DFT results

Crystal; Space group; System; Method; Result; experiment
lithium osmate (LiOsO3); R-3c, #167; -; DFT-PBEsol; volume 9.8 Å³/atom; -
MoO2Se; P4/mmm; at 15 GPa; DFT-PBE; volume 16.7 Å³/atom; -
ordered InAs0.5P0.5; P-4m2, #115; -; PET-OMAD-S (machine-learned potential); volume 26.8 Å³/atom; -
AgNaH2O2; P2_12_12, #18; -; DFT-PBEsol; formation energy -0.95 eV/atom; -
GaCaLiAs2; P3m1, #156; (0001)-plane biaxial strain: -3.6%; DFT-PBE; volume 20.8 Å³/atom; -
PbBi2TiO6; R3; +2% biaxial strain in the (0001) plane; MACE-MPA-0+D3(BJ) (machine-learned potential); volume 15.3 Å³/atom; -
CuBiS2; P3m1; -; PET-MAD-S 1.6 (machine-learned potential); volume 23.5 Å³/atom; CuBiS2 (Pnma): volume = 21.85 Å³/atom (diffraction)
NaCl-type tin monoarsenide; -; [110]–[001] shear strain: +3.6%; LDA (VWN); "density of states within about 0.2 eV of the Fermi level 0.335 states/eV per atom; mean Fermi velocity 14.21 10⁵ m/s"; -
SnSi2O6; C2; +2.4% biaxial strain in the (100) plane; revPBE+D3(BJ); calculated band gap 3.40 eV; -
LiMgPt4; P-6; +3.6% biaxial strain in the (0001) plane, other dimensions held; LAK; calculated band gap 0.00 eV; -
In3Sc4N7; C2/m, #12; uniaxial [010] strain of +2%, laterally clamped; optB88-vdW; hole mass (harmonic mean over directions) 0.454 m_e; -
TaTiCN; R3m; -; DFT-PBEsol; formation energy -1.25 eV/atom; -